Simulation summary

TiNb5Si3 [R3, No. 146] by r2SCAN → atomic volume 17.6 A^3/atom
hexagonal zirconium(II) oxide, external pressure of 5 GPa by mBEEF → atomic volume 12.5 A^3/atom; vs observed: ZrO (Fm-3m) at ambient pressure: volume = 12.33 Å³/atom (diffraction)
A15 Mo3Al by MACE-MPA-0 (machine-learned potential) → atomic volume 15.3 A^3/atom
Mg2Sc2Pd3Pt9 [I4/mmm, No. 139] by PET-OMAD-S (machine-learned potential) → atomic volume 15.1 A^3/atom
NbWSe4 [Pm] by vdW-DF → atomic volume 24.1 A^3/atom
Co2Zn2GaSn [Amm2] by PBEsol → atomic volume 15.4 A^3/atom
Nb8Sn3AuC4 [Imm2, No. 44], external pressure of 3 GPa by PBEsol → atomic volume 15.1 A^3/atom
Sr2GeS4 [P2_1/m, No. 11] by HSE06 → atomic volume 25.5 A^3/atom